Simulation summary

Crystal	Space group	Case	Method	Remark	Mean atomic volume [Å³ per atom]	experimental value
AgAl2AsSe2	I-4m2	-	r2SCAN meta-GGA	-	24	-
HfSn2Se6	R-3	+1.2% uniaxial strain along [11-20]	r²SCAN+D3(BJ)	-	26	-
Be2Si2AsP3	C2	-	r2SCAN meta-GGA	-	17	-
CrAu2 intermetallic	P63/mmc	-	SevenNet-l3i5 (machine-learned potential)	not the ground state; doubtful: it relaxed to a cell whose proportions differ from the given one's by over 8%	16	-
RhClI2	C2/m	-	rVV10	-	30	-
KCsLiVTe4	I-4	-	DFT (PBEsol)	-	37	-
Y3Ni2Au	P4/mmm	-	DFT (PBEsol)	-	20	-
Zr2TaNbO8F2	P2	-	DFT (PBEsol)	-	13	-
B3 zinc monoxide	-	-	r2SCAN meta-GGA	-	12	ZnO (P63mc): volume 11.90 Å³/atom (293 K, diffraction)
CoPt5 intermetallic	P4/mmm	-	r²SCAN+rVV10	-	14	-
ditantalum pentoxide	C2/m	-	r²SCAN+D3(BJ)-ATM+SOC	doubtful: a label or description may not fit the structure that was computed	17	Ta2O5 (Pmmm): volume 12.73 Å³/atom (diffraction)
PdAu3N	Pm-3m	-	HSE12s+SOC	-	15	-
Ag2SiSe3	Cmc21	-	PET-OMat-S (machine-learned potential)	-	25	-
TaNbCN	Imm2	-	rMS-RPBEl	-	11	-
tantalum gallium carbide (Ta3GaC2)	P63/mmc	-	r²SCAN+SOC	-	13	-
Te2O2I7Br	P1	-	BEEF-vdW	-	45	-
GeTe	Cmcm	-	r²SCAN+D3(BJ)	-	31	GeTe (Fm-3m): volume 26.81 Å³/atom (diffraction)
1T-zirconium disulphide	-	-	DFT-LDA	-	21	-
YZn2Ga2 intermetallic	I4/mmm	external pressure of 3 GPa	AM05	-	17	-
dizirconium carbide	R-3m	-	PET-OMAD-S (machine-learned potential)	-	17	-
Zr2InN	R-3m	-	MS0	-	17	-
CuAgZnTiS4	I-4	-	PET-OMAD-S (machine-learned potential)	-	20	-
GaAl2P2As	P3m1	-	GFN1-xTB (tight binding)	-	22	-
Si3Ge2Sn	P3m1	-1.6% uniaxial strain along [0001]	HSE06 hybrid DFT	-	23	-
InGa5As3Sb3	P3m1	-	PET-MAD-S 1.6 (machine-learned potential)	-	27	-
1T-niobium(IV) sulfide	P-3m1	-	rev-vdW-DF2	-	19	-
copper tin telluride (Cu2SnTe3)	Imm2	external pressure of 1.5 GPa	r2SCAN meta-GGA	-	28	-
TiRhAu intermetallic	C2/c	-	SG4	-	15	-
calcium lead selenide (Ca3PbSe4)	Pmmm	-	DFT (PBEsol)	-	26	-
Ga2AlNAs2	I-4m2	-	SOGGA11	-	18	-
magnesium bismuth oxide (MgBiO3)	R-3	-	r²SCAN+D4	-	13	-
lithium calcium iodide (Li2CaI4)	C2/m	-	r2SCAN meta-GGA	-	37	-